formula; space group; lab value; method; ΔHf [eV per atom]
F3Ir; R-3c, No. 167; formation enthalpy = -1.312 eV/atom (0 K); r2SCAN+rVV10; -1.54
NiOSe35Sn17; Cm, No. 8; -; r2SCAN+rVV10; -0.44
CsPt4Ra; F-43m, No. 216; -; r2SCAN+rVV10; -0.40
F2Zn; I-42d, No. 122; F2Zn (P42/mnm): formation enthalpy = -179 kcal/mol; r2SCAN meta-GGA; -2.39